Calculated properties

Compound; Symmetry; Case; Theory; Remark; Result; measured
MgCd6ZnS8; P-42m; at 2 GPa; TM; -; electron effective mass 0.17 electron masses; -
Ti2AlC MAX phase; P6_3/mmc; -; PBEsol+DMFT; -; "largest lasting moment of a d shell in the paramagnet 0.000 μB; largest instantaneous moment of a d shell 1.553 μB; mass enhancement of the quasiparticles 1.103"; -
MgPb2ZnTe4; P3m1; -; r2SCAN meta-GGA; -; electron effective mass 0.36 electron masses; -
Hf3GaN2; Immm; -; DFT-LDA; doubtful: it includes the strain energy of another functional's geometry; formation energy -1.25 eV per atom; -
Cu2O; P4_2/mnm; -; DFT-LDA; -; volume 10.6 Å³ per atom; Cu2O (Pn-3m): volume 12.96 Å³/atom (diffraction)
AlGaTe2; Cm; -1.5% (001) biaxial strain; SevenNet-l3i5+D3(BJ) (machine-learned potential); -; volume 30.2 Å³ per atom; -
GaBr2; C2/m; -; DFT-LDA; -; hole mass (harmonic mean over directions) 0.796 m_e; -
C2H4N2Te2; P2_1/c; -; r2SCAN+D3(BJ); -; calculated band gap 1.17 eV; -
Mn6Ge2P; P-62m; spins ferromagnetic; DFT (PBEsol); -; volume 11.9 Å³ per atom; -
C24H12; P2_1/c; at 1 GPa; HSE06+D3(BJ); -; calculated band gap 2.92 eV; C24H12 (P21/c): optical gap 2.8 eV (film, 100 nm, electron energy-loss spectroscopy)
RbAmO2F2; R-3m; +2.25% equibiaxial strain in (11-20), other strain components zero; DFT (PBEsol); -; "mean distance to the nearest neighbour 2.221 Å; shortest distance from Rb to its first shell of neighbours 2.906 Å; longest distance from Rb to its first shell of neighbours 3.144 Å"; -
AgPd7Al8; Cm; -; DFT (PBEsol); -; density of states within about 0.4 eV of the Fermi level 0.376 states/eV per atom; -
Pb3GeTeSSe2; C2/m; -; r2SCAN meta-GGA; -; mean distance from the Ge site to its 6 nearest neighbours 2.912 Å; -
Ag2SiS3; P21/c; -; HSE06 hybrid DFT; -; calculated band gap 2.57 eV; -
WMoS3Te; -; two-dimensional (2D) nanosheet, biaxial strain ε∥ = +0.8%; GLLB-SC; -; calculated smallest direct gap 1.831 eV; -
Pb2STe; R-3m; -; DFT (PBEsol); -; volume 29.2 Å³ per atom; -
Nb2Os3Sn2; R3m; -2% strain applied along the [0001] axis; DFT (PBEsol); -; volume 17.4 Å³ per atom; -
RePd5; Cmmm; +2.4% (001) biaxial strain; optPBE-vdW; -; volume 15.6 Å³ per atom; -
Hf2TaS2Se4; P3m1; -; vdW-DF-C09; -; density of states within about 0.2 eV of the Fermi level 0.307 states/eV per atom; -
Ti2Ta2CoAl7; Imm2; -1.5% (001) biaxial strain; DFT (PBEsol); -; "lattice constant a 3.848 Å; lattice constant b 3.854 Å; lattice constant c 24.02 Å; density 6.576 g/cm³; mean distance to the nearest neighbour 2.674 Å; shortest distance from Co to its first shell of neighbours 2.577 Å"; -
NaTlO; Pmmn; -; DFT (PBEsol); -; "transverse speed of sound in a polycrystal 1.381 km/s; elastic Debye temperature 170.5 K"; -
PdCoSn; P4/nmm; -; MACE-MPA-0 (machine-learned potential); -; formation energy -0.15 eV per atom; -
La4PdPt3Si4; Cc; -; PET-OMat-S (machine-learned potential); -; "transverse speed of sound in a polycrystal 1.766 km/s; elastic Debye temperature 210.5 K"; -
In2GeTe; I-42d; -; HSE06 hybrid DFT; -; calculated band gap 0.41 eV; -
FeCo2Pt5Ni2; P2/m; -; DFT-LDA; doubtful: it includes the strain energy of another functional's geometry; formation energy -0.08 eV per atom; -
Ba2Y2O5; P4/mmm; -; SevenNet-0 (machine-learned potential); -; "elastic constant C44 35.80 GPa; Poisson's ratio (Hill average) 0.379"; -
Ti3Cu2Al; P4/mmm; -; HSE06 hybrid DFT; -; volume 14.8 Å³ per atom; -
FeCoPd6; P4/mmm; at 2.5 GPa; r2SCAN meta-GGA; -; "density of states within about 0.2 eV of the Fermi level 0.718 states/eV per atom; spin polarisation near the Fermi level -51.48 %; largest spin moment on one atom 3.475 μB"; -
K3RbMgP2; R3m; -; DFT (PBEsol); -; hole mass (harmonic mean over directions) 2.295 m_e; -
BaSn6; Cmcm; -; HSE06 hybrid DFT; -; density of states within about 0.4 eV of the Fermi level 0.272 states/eV per atom; -
NbOI3; C2; -; HSE06+D3(BJ); -; calculated band gap 1.56 eV; -
InB6Sb7; R3; -; SCAN+rVV10; -; hole mass (harmonic mean over directions) 0.186 m_e; -